Simulation summary

| compound | space group | case | functional | V0 (LDA) [A^3/atom] | LDA-calculated formation enthalpy ΔHf at 0 K [eV/atom] | lab value |
|---|---|---|---|---|---|---|
| orthorhombic lithium dihydrogen arsenate | Fdd2 | compare: mixture | DFT-LDA | 10.03 | -1.621 | LiH2AsO4 (Pna21): volume 11.31 Å³/atom (diffraction) |
| tetragonal Li₈Ca₃MgF₁₆ | P4/nmm | compare: mixture | DFT-LDA | 9.58 | -3.547 | - |
| cubic Mo₆IrSi | Pm3̄ | compare: mixture | DFT-LDA | 14.51 | -0.247 | - |